DFT results

DFT-r2SCAN predicts that tetragonal Sn₃PbBa₂O₉ (P4/mmm) (remark: doubtful) has an orientationally averaged effective hole mass (harmonic average) of 1.606 m_e. DFT-r2SCAN gives hexagonal CuAg₂Co (P6̄m2) ((0001) in-plane biaxial strain of -0.5%) an electronic DOS in a window of about ±0.2 eV centered on the Fermi energy of 0.430 states/eV per atom, an average band velocity magnitude at EF of 6.534 10⁵ m/s, a spin polarization P close to the Fermi level of -37.50 % and a highest spin moment of any atom of 2.095 μ_B. GFN1-xTB (tight binding) gives fluorite-type cobalt disilicide (Fm3̄m) a volume of 13.7 Å^3/atom. Experiment gives CoSi2 (Fm-3m) a volume of 12.87 Å³/atom (diffraction). optB88-vdW gives hcp iron (P6₃/mmc) ((0001) in-plane biaxial strain of +0.5%) an electronic DOS in a window of about ±0.2 eV centered on the Fermi energy of 1.248 states/eV per atom, an average band velocity magnitude at EF of 3.644 10⁵ m/s, a strain energy Es of 1.232 meV atom⁻¹ and an average in-plane normal stress (+ tensile, − compressive) of 2.883 GPa. GFN1-xTB (tight binding) predicts that orthorhombic VMo₃S₈ (Imm2) (uniaxial ε_[001] = +1.5%, ε⊥ = 0) (remark: doubtful: it relaxed to a cell whose proportions differ from the given one's by over 8%) has an electronic DOS in a window of about ±0.4 eV centered on the Fermi energy of 0.473 states/eV per atom, a strain energy Es of 1.566 meV atom⁻¹ and a uniaxial normal stress (compression negative) of 1.803 GPa. optB88-vdW gives rhombohedral PbSrSbI (R3m) an orientationally averaged effective hole mass (harmonic average) of 0.539 m_e. DFT-PBEsol gives InAlSb2 (F-43m) a formation energy of -0.08 eV atom⁻¹. DFT-PBE predicts that orthorhombic CdCsI₂Br (Pmmm) (uniaxially strained by +2.4% along [010]) has a calculated lowest direct bandgap of 1.398 eV.